First-principles data

Task: estimate the HSE06@PBE result for rutile-type SiO2.
Answer: computed E_g 7.5 eV
When it is measured, the optical gap is 8.75 eV (single crystal, 290 K, optical absorption threshold).

Q: What does GGA-PBEsol give for Zr4CN (space group Cmmm)?
A: The V/N is 16 A^3/atom.

Q: What does r²SCAN give for ZrNi5 (space group F-43m) (remark: doubtful)?
A: The near-Fermi-level density of states (DOS, window half-width ≈ 0.4 eV) is 0.973 states/eV per atom.

Q: What does PET-MAD-S 1.6 (machine-learned potential) give for AlInPSb (space group Pm)?
A: The Voigt–Reuss–Hill shear modulus is 28.12 GPa, the polycrystalline Young's modulus (Hill) is 72.51 GPa, the max. Γ phonon freq. (computed cell) is 368.7 1/cm, the polycrystalline Poisson's ratio ν (Hill average) is 0.289, the Vickers hardness (empirical model) is 4.246 GPa and the v_L (polycrystal) is 4.599 km/s.

Task: estimate the GGA-PBE result for a rosiaite-type PbSb2O6(11-20) slab (film thickness 8.1 Å).
Answer: E_vac − E_VBM 7.2 eV

Task: estimate the r²SCAN result for a bismuth substitutional on tantalum in W2CTa (space group R-3m) (sublattice concentration 1/7).
Answer: ΔE_sub 2.1 eV

Task: estimate the GGA-PBE result for the (11-20) surface of Ti4CN3 (space group R-3m) (7.5 Å film).
Answer: near-Fermi-level density of states (DOS, window half-width ≈ 0.2 eV) 0.406 states/eV per atom

Task: estimate the GGA-PBE result for a selenium substitutional on phosphorus in Ta2AsP (space group Imm2) (20% Se doping) (remark: doubtful: the average over energy may be far from the value at the Fermi level itself, and can even change the other way).
Answer: near-Fermi-level density of states (DOS, window half-width ≈ 0.4 eV) 0.243 states/eV per atom

Q: What does GGA-PBEsol give for an ultrathin sheet of zirconium tantalum tin selenide ZrTaSnSe6 (remark: doubtful: it includes the strain energy of another functional's geometry)?
A: The ΔH_f is -0.8 eV atom⁻¹.

Q: What does GGA-PBEsol give for the (010) facet of indium scandium nitride InScN2 (space group Pna21) (film thickness 7.0 Å)?
A: The E_vac − E_VBM is 4.4 eV.

Task: estimate the vdW-DF-cx result for the (100) surface of FeB-type TiSi (space group Pnma) (13.1 Å film).
Answer: near-Fermi-level density of states (DOS, window half-width ≈ 0.2 eV) 0.543 states/eV per atom

Q: What does RPBE+D3 give for Mg2Br3Cl (space group Cm)?
A: The electron band mass is 0.34 m₀.

Task: estimate the GGA-PBEsol result for an ultrathin sheet of Bi4Te3S3.
Answer: E_vac − E_VBM 5.6 eV

Q: What does PBE+D3(BJ) give for an ultrathin sheet of BiSbSeTe2 (space group R3m) (2L)?
A: The computed E_g is 0.4 eV.

Task: estimate the RPBE result for the copper indium aluminum oxide Cu3In2AlO6 (space group C2/m) (remark: doubtful: it includes the strain energy of another functional's geometry).
Answer: ΔH_f -1.2 eV atom⁻¹

Q: What does GGA-PBEsol give for GaBi intermetallic (space group P4/nmm)?
A: The ΔH_f is 0.0 eV atom⁻¹.